Calculated properties

Compound	Symmetry	System	Theory	Remark	Result	experiment
Ge3C	No. 156	uniaxial strain ε = -1.6% along [11-20]	GGA-PBEsol	-	DOS within ~0.2 eV of E_F 0.177 states/eV per atom; E(ε) − E(0) 1.695 meV/atom; axial stress under uniaxial loading (tensile positive) -1.857 GPa	-
RuRh	R-3m	-	SCAN	-	cell volume per atom 13.6 Å³ per atom	-
half-Heusler TaFeSb	No. 216	-	GW (G₀W₀@PBE)	-	computed minimum direct band gap 0.948 eV	-
open-framework silicon (Si24)	-	2 GPa	spline MEAM (force field)	-	cell volume per atom 20.6 Å³ per atom	Si (Fd-3m) at ambient pressure: volume 20.02 Å³/atom (298 K, diffraction)
lanthanum cadmium sulfide (La2CdS4)	No. 122	-	revPBE+D3(BJ)	doubtful: it includes the strain energy of another functional's geometry	formation energy -2.03 eV/atom	-
ZnO (zinc(II) oxide)	No. 216	-	revPBE	-	G_H 41.37 GPa; VRH-averaged elastic modulus E 111.9 GPa; elastic constant C44 63.86 GPa	ZnO (P63mc): shear modulus 44.2 GPa, Young's modulus 123.6 GPa (single crystal, 298 K)
Al (aluminum)	No. 225	-1% biaxial strain parallel to (001)	GGA-PBE	-	cell volume per atom 16.1 Å³ per atom	unstrained Al (Fm-3m): volume 16.60 Å³/atom (diffraction)
In2GeSnO7	No. 8	-	PBE0@PBE	-	computed bandgap energy 3.82 eV	-
intermetallic MnFeCoNi	No. 25	uniaxial strain ε = -0.8% along [100]	GGA-PBEsol	-	distance from Fe to its farthest first-shell neighbor 2.506 Å; average transverse strain 0.165 %	-
BN (boron nitride)	No. 42	-	optB88-vdW	-	formation energy -1.61 eV/atom	BN (P63/mmc): formation enthalpy -250.7 kJ/mol (powder, 298.15 K, fluorine bomb calorimetry)
intermetallic LiPdAl2	No. 225	-	SCAN	-	computed bandgap energy 0.00 eV	-
ordered Ge0.25Si0.75O2	No. 65	-	rSCAN	-	computed bandgap energy 4.27 eV	-
HfTiO4	Pc	-0.5% biaxial strain in the (001) plane	GGA-PBE	-	unit-cell parameter a 4.952 Å; b-axis length 4.960 Å; lattice parameter c 5.390 Å; volumetric mass density 7.329 g/cc; mean nearest-neighbour (NN) spacing 1.919 Å; min. O–1NN distance 1.842 Å	unstrained HfTiO4 (Pbcn): density 7.21 g/cm³
sodium lithium fluoride (Na2LiF3)	No. 164	-1% biaxial strain parallel to (0001)	GGA-PBE	-	E(ε) − E(0) 1.081 meV/atom; mean in-plane stress σ_∥ (positive = tensile) -1.096 GPa	-
ordered Hf0.5Ti0.5N	No. 123	-	DFT-LDA	-	formation energy -2.15 eV/atom	-
ordered Ga0.25Al0.75N	No. 156	-0.5% biaxial strain parallel to (0001)	GGA-PBEsol	-	cell volume per atom 10.6 Å³ per atom	-
LiNO3	R-3c	-	HSE06@PBE	-	computed minimum direct band gap 5.587 eV	-
tantalum niobium carbide (TaNbC)	No. 156	under biaxial strain of +3% in the (11-20) plane, other dimensions fixed	GGA-PBEsol	doubtful	Fermi velocity averaged over the Fermi surface 2.660 10⁵ m/s	-
Ga4SbP4As	No. 160	-	GGA-PBEsol	-	volumetric mass density 4.467 g/cc; mean nearest-neighbour (NN) spacing 2.394 Å; unit-cell parameter a 3.876 Å; lattice parameter c 51.39 Å; avg. NN distance at the Sb site (4 neighbors) 2.735 Å	-
cesium cerium oxide (CsCeO2)	No. 123	+2% uniaxial deformation along [001], cell otherwise fixed	DFT-LDA	-	net magnetization 0.06 μ_B/atom	-
intermetallic Mo2Cu	No. 164	same cell size and shape as Co2Cu	GGA-PBE	-	DOS within ~0.4 eV of E_F 0.771 states/eV per atom	-
lead zinc oxide (PbZnO2)	No. 129	+3% biaxial strain parallel to (001)	PBE+D3(BJ)	-	computed minimum direct band gap 0.586 eV	-
SiSe2 (silicon diselenide)	No. 5	-	MACE-MPA-0 (machine-learned potential)	-	cell volume per atom 32.1 Å³ per atom	SiSe2 (Ibam): volume 28.28 Å³/atom (diffraction)
ordered W0.25Mo0.75Si2	No. 12	+0.8% biaxial strain parallel to (001)	r²SCAN	-	DOS within ~0.4 eV of E_F 0.099 states/eV per atom; E(ε) − E(0) 2.728 meV/atom; mean in-plane stress σ_∥ (positive = tensile) 4.155 GPa	-